{"compound": "Bi2Te3", "space_group": "R-3m", "system": "nanosheet, number of layers: 1", "method": "DFT-LDA", "calculated band gap [eV]": 1.01, "experiment": "Bi2Te3 (rhombohedral tetradymite, R-3m): band gap 0.14 eV (film, 10 layers, 300 K, ARPES)"}
{"compound": "MoWSe3Te", "space_group": "P2/m", "system": "nanosheet, N = 2 layers", "method": "DFT (PBE)", "calculated band gap [eV]": 1.16}
{"compound": "rutile-type MnF2", "method": "HSE03", "remark": "not the ground state; doubtful: the run may have ended in a false, metastable or unconverged electronic or spin state", "calculated band gap [eV]": 3.35, "experiment": "band gap 9.0 eV (rutile)"}
{"compound": "Ge3Si3N8", "space_group": "Pm", "method": "HSE06@PBE", "calculated band gap [eV]": 4.82}